DFT results

Q: What does r2SCAN meta-GGA give for KCuH2O2 (space group C2, No. 5) (at 5 GPa)?
A: The calculated band gap is 2.85 eV.

Task: estimate the PBE0@PBE result for ordered Cs0.5K0.5Cl (space group R-3m, No. 166) (-0.5% isotropic strain within the (0001) plane).
Answer: calculated band gap 7.13 eV

Q: What does AM05 give for MgCd2SSe2 (space group Imm2) (-1.2% biaxial strain in the (001) plane)?
A: The calculated band gap is 1.26 eV.

Q: What does HSE03 give for ordered GaP0.5As0.5 (space group R3m, No. 160) (cell parameters taken from In2PAs)?
A: The calculated band gap is 0.00 eV.
In the lab, unstrained GaP0.5As0.5 (alloy, F-43m) shows a band gap of 2.0 eV (300 K).

Q: What does PBE0@PBE give for orthorhombic PbF2 (+3.6% isotropic strain within the (001) plane)?
A: The calculated band gap is 6.34 eV.
In the lab, unstrained PbF2 (phase not stated) shows a band gap of 5.8 eV (300 K).

Q: What does r2SCAN meta-GGA give for CuAuAg6In4 (space group Cm, No. 8)?
A: The calculated band gap is 0.00 eV.

Task: estimate the PBE0@PBE result for cubic perovskite KMgF3.
Answer: calculated band gap 9.99 eV

Q: What does GW (G₀W₀@PBE) give for Ti2N2O (space group Cmc21, No. 36) (uniaxial strain ∥ [100]: -3%)?
A: The calculated band gap is 3.41 eV.

Q: What does r²SCAN+D3(BJ) give for NbWMo2S8 (space group Pmm2) (+1.5% shear strain between [100] and [001])?
A: The calculated band gap is 0.00 eV.

Q: What does r2SCAN meta-GGA give for Cu3PSb (space group P-6m2, No. 187) (at 5 GPa)?
A: The calculated band gap is 0.00 eV.

Task: estimate the GGA-PBE result for NaLiIn2Te2 (space group P-3m1, No. 164) (cell parameters taken from NaLiAu2Te2).
Answer: calculated band gap 0.00 eV

Q: What does r2SCAN meta-GGA give for Zr3VC4 (space group Pm-3m, No. 221)?
A: The calculated band gap is 0.00 eV.